At the DFT (PBE) level, CoFe3B4 [Pm] (under uniaxial strain of +1.5% in the [010] direction) shows a volume of 8 Å³/atom.
At the DFT-LDA level, Sn4Pb2S3Se3 [Pm] shows a volume of 25 Å³/atom.
At the DFT (PBE) level, Zr2Pb2N3F3 [Pmmm] shows a volume of 15 Å³/atom.
According to DFT (r2SCAN), Si2GeO6 [C222] ((001)-plane biaxial strain: -2%) has a volume of 14 Å³/atom.
At the DFT (PBEsol) level, Ga2B3P5 [Imm2] shows a volume of 15 Å³/atom.
According to SevenNet-l3i5 (machine-learned potential), CdO [Fm-3m] has a volume of 14 Å³/atom. Experiment gives it a volume of 12.95 Å³/atom (diffraction).
According to MACE-MPA-0 (machine-learned potential), PtFe3B4 [Imm2] (remark: doubtful: it relaxed to a cell whose proportions differ from the given one's by over 8%) has a volume of 9 Å³/atom.
According to DFT-LDA, Al2NP [R3m] has a volume of 15 Å³/atom.
At the PBE+D3(BJ) level, Mo3WS7Te [P3m1] ((0001)-plane biaxial strain: -1%) shows a volume of 18 Å³/atom.
According to DFT-LDA, Li2CaSi2 [I4/mmm] (under an applied pressure of 6 GPa) has a volume of 16 Å³/atom.
According to DFT (PBE), AlInCu2Se4 [P-3m1] (under uniaxial strain of +1.5% in the [11-20] direction) has a volume of 25 Å³/atom.
At the PET-OMat-S (machine-learned potential) level, CoNiGeSi [Pmc21] (+0.75% uniaxial strain along [010]) shows a volume of 13 Å³/atom.